DFT results

With r2SCAN with the coupling to phonons, we obtain for Zr2Nb4In (Cmmm) a Sommerfeld coefficient γ in r2SCAN of 61.84 mJ/(mol K²).
With r²SCAN, we obtain for Co4PtGa5 (R-3m) a bulk modulus of 158 GPa.
Calculations on the (100) surface of ZnCo2S4 (Fd-3m) (no spin) with r²SCAN yield a surface energy of 1.0 J/m².
Calculations on HfOCl2 (Immm) with r2SCAN+rVV10 yield a volume of 22 Å³ per atom.
With optB86b-vdW, we obtain for NbF4 (I4/mmm) a largest atomic moment of 0.36 μB, a magnetisation of 0.00 T and a lead of parallel spins over the best other order of -84 meV per magnetic atom.
Calculations on SrMnTh2N5 (I4/mcm) with r²SCAN yield a net magnetic moment of 0.0 μB per atom.
With HSE06, we obtain for LaPa7O19 (P-6c2) a computed least direct gap of 4.79 eV.
Calculations on NdVO4 (P21/c) with r²SCAN yield a volume of 13 Å³ per atom. Measurements on NdVO4 (I41/amd) find a volume of 14.39 Å³/atom (diffraction).
Calculations on the (10-10) surface plane of V2GaC (P63/mmc) with r²SCAN yield a work function of 4.3 eV.
With r2SCAN with the coupling to phonons, we obtain for Ba4As3 (I-43d) (spin-orbit: if heavy) (remark: relaxed again to a volume 9% larger than its try's) a Sommerfeld coefficient γ in r2SCAN, with any correction for spin-orbit coupling of 37.02 mJ/(mol K²).
Calculations on K3InP2 (Ibam) with r2SCAN+rVV10 yield a change of the mean refractive index with pressure of -16.82 10⁻³ per GPa, a largest stress-optic coefficient of 30.48 per TPa, a largest acousto-optic figure of merit for longitudinal sound of 26.40 10⁻¹⁵ s³/kg and a largest Brillouin figure n⁷p²/ρv of 100.1 10⁻⁹ m² s/kg.
With r2SCAN, of the electrons alone, at long wavelengths, we obtain for MgSiN2 (Pmc21) a birefringence of 0.053 and a refractive index of 2.029.
Calculations on AgInSiSe4 (I-4) with r2SCAN+rVV10 yield a formation energy of -0.5 eV per atom.
With HSE06, we obtain for ZnSb2Te (R3m) a volume of 33 Å³ per atom.
Calculations on AuRhS2 (R-3m) (temperature: 300) with Boltzmann equation in PET-MAD, on a structure that the potential relaxed and DFT didn't yield a share of the lattice thermal conductivity that is tunnelling between modes at 300 K by the Boltzmann equation in a learned potential of 0.00 %, a share of the heat-carrying phonons' scattering that is by four-phonon collisions at 300 K by the Boltzmann equation in a learned potential of 17.0 %, a free path beyond which half of the heat is carried at 300 K by the Boltzmann equation in a learned potential of 97.2 nm, a lattice thermal conductivity along a at 300 K by the Boltzmann equation in a learned potential of 25.08 W/(m K), a lattice thermal conductivity along b at 300 K by the Boltzmann equation in a learned potential of 25.08 W/(m K) and a lattice thermal conductivity along c at 300 K by the Boltzmann equation in a learned potential of 36.46 W/(m K).
With HISS, we obtain for zinc blende GeC (F-43m) a computed band gap by HISS of 2.84 eV and a computed excess of the least direct gap over the band gap by HISS of 2.41 eV.
Calculations on LiLu2AgMg8S12 (P1) with r²SCAN yield a shear modulus of 49 GPa and a Young's modulus of 120 GPa.
With r²SCAN, we obtain for DyNiCuSi2 (I-4m2) a volume of 15 Å³ per atom.
Calculations on AgCuZnSiTe4 (I-4) (temperature: 900, bands: hse06, carriers: holes, doping: 19) with AMSET without the carriers' screening of phonons (r2SCAN's bands fitted to HSE06's, with spin-orbit coupling) yield a rate at which polar phonons scatter holes in the pure crystal at 900 K of 60.8 per ps and a Seebeck coefficient with 10¹⁹ holes per cm³ at 900 K by AMSET of 412 μV/K.
With PBEsol, we obtain for KZnGa3P4 (R3m) a computed band gap of 0.7 eV.
With r²SCAN, we obtain for pyrite-type NiS2 (Pa-3) a volume of 15 Å³ per atom. As measured, NiS2 (Pa-3) has a volume of 15.24 Å³/atom (135 K, diffraction).
With r2SCAN+U, we obtain for Cs5NiO4 (P21/c) a shear modulus of 6 GPa and a Young's modulus of 17 GPa.
With vdW-DF-cx, we obtain for Y2SnSbTe3 (R3m) a formation energy of -0.9 eV per atom.
Calculations on TaSiAs (P4/nmm) with Meep, on r2SCAN yield a contrast of the mask's dense lines of 91.3 % and a mask's difference in best focus between two pitches of 7.8 nm.
With Boltzmann transport at a constant relaxation time (r2SCAN's bands fitted to HSE06's, with spin-orbit coupling), we obtain for full-Heusler Fe2TiGe (Fm-3m) (temperature: 600, bands: hse06, doping: 21) a Seebeck coefficient with 10²¹ electrons per cm³ at 600 K from the bands alone of -289 μV/K, a conductivity mass with 10²¹ electrons per cm³ at 600 K of 3.80 mₑ, a complexity factor with 10²¹ electrons per cm³ at 600 K of 4.3, a peak power factor with electrons at 600 K for 10 fs of 62.1 μW/(cm K²), a peak power factor with electrons at 600 K for 10 fs along the best axis of 62.1 μW/(cm K²) and a ratio of the best axis's peak power factor with electrons at 600 K to the worst axis's at that doping of 1.0.
Calculations on HfSnO4 (Cmmm) (temperature: 300) with Boltzmann equation in the hybrid HSE06 yield a mean lattice thermal conductivity in HSE06 at 300 K of 33.9 W/(m K), a lattice thermal conductivity in its worst direction at 300 K by the Boltzmann equation in HSE06 of 25.34 W/(m K), a ratio of the best direction's lattice thermal conductivity to the worst's at 300 K by the Boltzmann equation in HSE06 of 1.92, a mean width of the phonons, as a share of their frequency, at 300 K by the Boltzmann equation in HSE06 of 1.03 % and a share of the lattice thermal conductivity that is tunnelling between modes at 300 K by the Boltzmann equation in HSE06 of 0.97 %.
Calculations on Pb4Bi3Fe2Cr3O16 (Cm) with r2SCAN+U yield a computed band gap of 1.5 eV.
With r2SCAN+rVV10, we obtain for the (01-12) surface plane of Ge3SbTe2 (P-3m1) a surface energy of 0.4 J/m².
Calculations on Ca4Ti2Ta3N9 (P-3m1) with r2SCAN, for the best-conducting or the mean polarisation (remark: above a zero of ε1 at 1.78 eV that is too damped to count) yield an energy of the lowest plasmon for the best-conducting or the mean polarisation of 14.18 eV.
With r2SCAN+rVV10, we obtain for Cu2Ga2Te3Se (C2) a volume of 25 Å³ per atom.
With r2SCAN+U, we obtain for monoclinic FeNbO4 (P2/c) a volume of 11 Å³ per atom. In experiments on it, the volume is 10.82 Å³/atom (diffraction).
With r²SCAN, we obtain for SnTaS2 (P63/mmc) a shear modulus of 34 GPa and a Young's modulus of 88 GPa.